Simulation summary

Ti₂VPd intermetallic (P4₂/mmc) / r²SCAN / softest optical mode frequency at q = 0 (negative if unstable) 138.6 1/cm
ordered In₀.₅Al₀.₅P₀.₇₅Sb₀.₂₅ (Pmm2) / GFN1-xTB (tight binding) / softest optical mode frequency at q = 0 (negative if unstable) -47.78 1/cm
CdB₂SiO₆ (R3̄) / MACE-MPA-0 (machine-learned potential) / softest optical mode frequency at q = 0 (negative if unstable) 146.5 1/cm
Zn₃PdAg intermetallic (C2/c), at 7.5 GPa / r²SCAN / softest optical mode frequency at q = 0 (negative if unstable) 52.01 1/cm
Ag₂GeSe₂Te (Imm2) / GGA-PBEsol / softest optical mode frequency at q = 0 (negative if unstable) 23.39 1/cm
tin sulfide SnS₂ (Pnnm), with the lattice vectors of PbS₂ / r²SCAN / softest optical mode frequency at q = 0 (negative if unstable) -129.4 1/cm
B33 TiNi (Cmcm) / r²SCAN / softest optical mode frequency at q = 0 (negative if unstable) 155.1 1/cm
ZnCN₂ (I4̄m2) / PET-OMat-S (machine-learned potential) / softest optical mode frequency at q = 0 (negative if unstable) 188.1 1/cm
B₂NP (Pmn2₁) / GFN1-xTB (tight binding) / softest optical mode frequency at q = 0 (negative if unstable) 208.8 1/cm
sodium strontium scandium fluoride NaSrScF₆ (P312) / GGA-PBEsol / softest optical mode frequency at q = 0 (negative if unstable) 72.47 1/cm / relative permittivity εr (electronic contribution, averaged over directions) 2.141 / orientationally averaged refractive index in the long-wavelength limit 1.463 / refractive index difference ne − no -0.009
La2PdSi3 (Pmm2), +1% biaxial strain in the (001) plane / r²SCAN / softest optical mode frequency at q = 0 (negative if unstable) 84.42 1/cm
ZrCoBi (F-43m), -1% uniaxial strain along [110] / r²SCAN / softest optical mode frequency at q = 0 (negative if unstable) 175.9 1/cm / lattice thermal conductivity at 300 K, averaged over x, y and z 17.86 W m⁻¹ K⁻¹ / directionally averaged lattice thermal conductivity at 300 K without isotope scattering 18.25 W m⁻¹ K⁻¹; vs experiment: unstrained ZrCoBi (F-43m): thermal conductivity = 16.2 W/(m K) (polycrystal, 98.1% dense, 295 K, less the electrons' part, laser flash)